Computed values

BaCa2O3 [Immm]
functional: DFT (PBEsol)
energy of formation: -2.82 eV/atom

Pb4At5I3 [Cm]
functional: rVV10
bulk modulus: 17 GPa

NbMo2 [Cmcm]
functional: HSE06 hybrid DFT
density of states within about 0.2 eV of the Fermi level: 0.386 states/eV per atom

BiOF [P3m1]
functional: HSE06+D3
volume: 17.6 Å³/atom
experimental value: BiOF (P4/nmm): volume 14.66 Å³/atom (diffraction)

TaRu2Si [P4/mmm]
functional: PBEsol+DMFT
largest lasting moment of a d shell in the paramagnet: 0.067 μB
largest instantaneous moment of a d shell: 1.454 μB
mass enhancement of the quasiparticles: 1.066

A-type La2O3, [1-100]–[0001] shear strain: +3.6%
functional: DFT-LDA
energy relative to the unstrained cell: 4.493 meV/atom
shear stress: 2.566 GPa

ZrAgGa [F-43m]
functional: PET-OMat-S (machine-learned potential)
lowest optical phonon at the zone centre (negative if imaginary): 160.5 cm⁻¹

beta-cristobalite SiO2 [I-42d], (110) biaxial strain, ε = +4.5%
functional: r2SCAN meta-GGA
remark: without LO-TO splitting
top optical phonon: 1150 cm-1
experimental value: unstrained SiO2 (rutile (stishovite), P42/mnm): highest zone-centre phonon 967 cm⁻¹ (Raman scattering)